ordered AlAs0.25P0.5Sb0.25 (Cm, #8) / PET-OMat-S (machine-learned potential) / bulk elastic modulus 68 GPa
cubic HgTe (F-43m, #216), neutral hydrogen interstitial (H_i), Te-rich limit, 32-atom supercell / PET-OMat-S (machine-learned potential) / E_form 0.70 eV
TaNb3C2N2 (Pm) / PBEsol / formation enthalpy -0.84 eV/atom
corundum-type In2O3 (R-3c, #167), (0001) face, d_slab = 7.3 Å / PBEsol / VBM depth below vacuum 6.74 eV [observed: In2O3 (Ia-3): ionisation energy = 8.15 eV]
TiSi (Cmmm, #65), (100) face, d_slab = 7.2 Å / LDA / N(E) within ~0.2 eV of EF 0.696 states/eV per atom
Mg3Br5Cl, 2D sheet / PBEsol / calculated band-gap energy 4.90 eV
ordered Sc0.6Al0.4N (C2/m, #12) / PBEsol / bulk elastic modulus 221 GPa
2H-CaGe2, (10-10) face, d_slab = 10.4 Å / SevenNet-0 (machine-learned potential) / surface energy σ 0.64 J/m2
Ge2SiN4 (R3m, #160), substitutional antimony impurity at the germanium site (Sb_Ge) (4-fold site), 1 of 8 replaced / MS2 (remark: doubtful: it includes the strain energy of another functional's geometry) / ΔE_sub 3.67 eV
InGaAlAs3 (Cm, #8) / PBE+D3 / average electron effective mass 0.03 mₑ
In2GaP3 (P3m1), Pb substituting for Ga (site 1 of 2), 1 in 6 / HSE06 / calculated largest energy gap near the Fermi level 0.555 eV / calculated highest occupied to lowest unoccupied eigenvalue gap 0.000 eV
Si6SnGe5 (P31m, #157) / SevenNet-l3i5 (machine-learned potential) / formation enthalpy 0.09 eV/atom
Ti3NbAl2C2 (P3m1, #156), (11-20) face, d_slab = 7.7 Å / PBEsol / calculated band-gap energy 0.00 eV
2H-WTe2 (P6_3/mmc, #194), 2D sheet, 1-layer / rev-vdW-DF2 / electron affinity 3.84 eV
3R-GaSe / LDA (remark: doubtful: it includes the strain energy of another functional's geometry) / formation enthalpy -0.54 eV/atom [observed: GaSe (phase not stated): formation enthalpy = -161.2 kJ/mol]
TaVC (P3m1), (11-20) surface, 6.0 Å film / PBEsol / electron work function 3.65 eV
GeSi5C6 (P3m1), P substituting for C (site 6 of 6), 1 in 24 / PBEsol0 / calculated largest energy gap near the Fermi level 1.724 eV / calculated highest occupied to lowest unoccupied eigenvalue gap 0.000 eV
MoReS2Te2 (Imm2), (110) surface, 5.1 Å film / rev-vdW-DF2 (remark: doubtful: it includes the strain energy of another functional's geometry) / surface energy σ 0.73 J/m2
In3Al4P4As3 (Cm), Te substituting for As (site 3 of 3), 1 in 9 / r2SCAN (remark: doubtful) / net spin magnetization integrated over the cell 0.199 Bohr magnetons / maximum local spin moment 0.012 Bohr magnetons
ordered Hf0.5Zr0.5O2 (P2_1/c, #14), (001) face, d_slab = 10.8 Å / HSE06@PBE / electron affinity 2.42 eV
FeB-type LaSi / r2SCAN / atomic volume 25.9 Å3/atom [observed: volume = 25.16 Å³/atom (diffraction)]
MgHfB4 (Pmmm, #47), substitutional silver impurity at the magnesium site (Ag_Mg), 1 of 4 replaced / PBE / N(E) within ~0.4 eV of EF 0.214 states/eV per atom
wurtzite BeO (P6_3mc, #186), (10-10) face, d_slab = 4.7 Å / HSE06@PBE / calculated Eg^dir 7.062 eV [observed: bulk BeO (wurtzite, P63mc): band gap = 10.6 eV]
SnSi5Ge6 (Pmm2, #25), substitutional bismuth impurity at the germanium site (Bi_Ge) (site 4 of 4), 1 of 12 replaced / PBEsol / a 3.990 Å / b-axis length 12.31 Å / cell length c 5.604 Å / average distance from the dopant site to its 4 nearest neighbors 2.762 Å / volumetric strain based on volume per atom 2.997 %
TaSSe (R3m, #160), 2D sheet, 1-layer / PBE+D3(BJ) / cleavage energy Ecl 0.56 J/m2
HfSnO4 (P2_1/m, #11) / SevenNet-0+D3(BJ) (machine-learned potential) / formation enthalpy -2.64 eV/atom
LiNbO3 (C2/m, #12) / r2SCAN (remark: doubtful: it includes the strain energy of another functional's geometry) / formation enthalpy -2.75 eV/atom [observed: LiNbO3 (rhombohedral, R3c): formation enthalpy = -1342 kJ/mol, or -2.782 eV/atom (powder, 298 K, oxide melt solution calorimetry with thermochemical cycle)]
Y7ScIn4N12 (I4/mmm, #139) / MACE-MPA-0+D3(BJ) (machine-learned potential) / transverse sound velocity vt of the polycrystalline aggregate 4.027 km s⁻¹ / Debye temperature ΘD from the average sound velocity 554.7 K
NaMnH4 (Cmmm, #65), (010) face, d_slab = 13.5 Å / PET-OMat-S (machine-learned potential) / surface energy σ 0.09 J/m2
SnGe2Si9 (Cm, #8) / GFN1-xTB (tight binding) / atomic volume 23.0 Å3/atom
ordered TaAs0.5P0.5 (Imm2, #44), (100) face, d_slab = 10.1 Å / PBE / surface energy σ 2.36 J/m2
Al3In (R-3m), neutral H interstitial, under -1.5% of biaxial strain in the (111) plane, 36-atom cell, In-rich / PBE / E_form 0.59 eV